Calculated properties

r2SCAN+D3(BJ) gives Bi2Se2Te [C2/m] an average volume per atom of 30.9 Å3/atom. Experiment gives Bi2Se2Te (R-3m) a volume of 29.43 Å³/atom (diffraction).
PBEsol gives triclinic TlGa3Te4S4 [P1, no. 1] an electron effective mass of 0.31 mₑ.
PBEsol gives tetragonal YZr2NbO8 [I-4, no. 82] a wavenumber of the lowest-lying optical phonon at the Brillouin zone centre (negative if imaginary) of 103.5 cm⁻¹, an orientationally averaged electronic relative permittivity ε_r,∞ of 5.374, a n_∞ (orientational average) of 2.318 and a n_e − n_o of -0.055.
PBEsol gives rhombohedral CdInSbS [R3m, no. 160] a wavenumber of the lowest-lying optical phonon at the Brillouin zone centre (negative if imaginary) of 34.28 cm⁻¹.